The (110) facet of orthorhombic ZnHfN2 [Pna2_1] was studied in r2SCAN, where its E_vac − E_VBM equals 4.55 eV. The (001) facet of monoclinic K4ZnSeS2 [P2_1/c] was studied in r2SCAN, where its E_vac − E_VBM equals 3.97 eV. The (110) facet of tetragonal La3Ti2Ge4N11 [P4bm] was studied in r2SCAN, where its E_vac − E_VBM equals 3.48 eV. The (100) facet of tetragonal Cu2AuVSe4 [P-42c] was studied in r2SCAN, where its E_vac − E_VBM equals 4.63 eV. The (100) facet of tetragonal CdZnI4 [I4_1cd] was studied in r2SCAN, where its E_vac − E_VBM equals 6.27 eV. The (110) facet of monoclinic BaCdTe2 [P2_1/c] was studied in r2SCAN, where its E_vac − E_VBM equals 4.35 eV. Within r2SCAN, the (10-1) facet of monoclinic NaSbP2S6 [P2_1] is found to have an E_vac − E_VBM of 6.38 eV. The (0001) facet of trigonal ZnGeTeO6 [P312] was studied in r2SCAN, where its E_vac − E_VBM equals 7.90 eV. The (101) facet of tetragonal RbBa2HfO4F [I4/mcm] was studied in r2SCAN, where its E_vac − E_VBM equals 5.14 eV. The (100) facet of tetragonal AgGaSnSiP4 [I-4] was studied in r2SCAN, where its E_vac − E_VBM equals 5.25 eV. Within r2SCAN, the (110) facet of orthorhombic BaBeSiSe4 [Ama2] is found to have an E_vac − E_VBM of 5.68 eV. Within r2SCAN+rVV10, the (100) surface of CsNaY3(O2)F9 [Ama2] is found to have an E_vac − E_VBM of 6.06 eV. The (0001) facet of rhombohedral TlPrTe2 [R-3m] was studied in r2SCAN+rVV10 (remark: 4f levels left out), where its E_vac − E_VBM equals 4.08 eV. The (010) surface of BaSr2Ge3O9 [P-1] was studied in r2SCAN, where its E_vac − E_VBM equals 6.01 eV. The (0001) surface of ZrSe2 [R-3m] was studied in r2SCAN+D4, where its E_vac − E_VBM equals 5.97 eV. Experimentally, ZrSe2 (P-3m1) has an ionisation energy of 6.12 eV (single crystal, (001) face, photoemission). Within r2SCAN, the (100) facet of orthorhombic Bi4WO8Te [Ima2] is found to have an E_vac − E_VBM of 5.42 eV.